First-principles data

Q: What does PBEsol give for α-WC?
A: The N(E) within ~0.2 eV of EF is 0.145 states/eV per atom, the Hill-averaged shear modulus GH is 296.4 GPa, the modulus of elasticity (Hill average) is 717.7 GPa, the single-crystal elastic constant C11 is 741.0 GPa, the single-crystal elastic constant C12 is 246.8 GPa and the single-crystal elastic constant C13 is 192.1 GPa.
In experiments on WC (P-6m2), the shear modulus is 270 GPa (298 K), the Young's modulus is 696 GPa (simple hexagonal), the C11 is 720 GPa (single crystal, ultrasonic pulse-echo), the C12 is 254 GPa (single crystal) and the C13 is 267 GPa (single crystal).

Q: What does PBE give for CoNi2Cu2 (R3m) (-0.5% biaxial strain in the (0001) plane)?
A: The N(E) within ~0.2 eV of EF is 0.937 states/eV per atom, the electron spin polarization in an energy window around EF is -53.35 % and the maximum local spin moment is 1.604 μ_B.

Q: What does PBEsol give for FeSe (P6₃/mmc)?
A: The N(E) within ~0.2 eV of EF is 1.039 states/eV per atom, the mean magnitude of the group velocity on the Fermi surface is 2.774 10⁵ m/s, the electron spin polarization in an energy window around EF is -37.11 % and the maximum local spin moment is 1.783 μ_B.

Q: What does WC give for SrInVO4 (I4mm) (at 2.5 GPa) (remark: doubtful: the cells may be in different spin or electronic states, so their differences needn't come from the stated change)?
A: The N(E) within ~0.2 eV of EF is 0.260 states/eV per atom.